| formula | symmetry | case | functional | remark | formation energy [eV/atom] | experiment |
|---|---|---|---|---|---|---|
| orthorhombic Na3VB6O13 | P212121 | - | HSE06 | it relaxed far from the starting structure | -2.47 | - |
| tetragonal LaOCl | P4/nmm | - | optB88-vdW | - | -3.49 | formation enthalpy -993.7 kJ/mol (powder, 298 K) |
| 1:2 ordered perovskite Ba3MgNb2O9 | - | - | LDA | - | -3.31 | - |
| RbBO2 | R-3c | on the r2SCAN structure | RPA | - | -2.49 | formation enthalpy -232 kcal/mol (298 K) |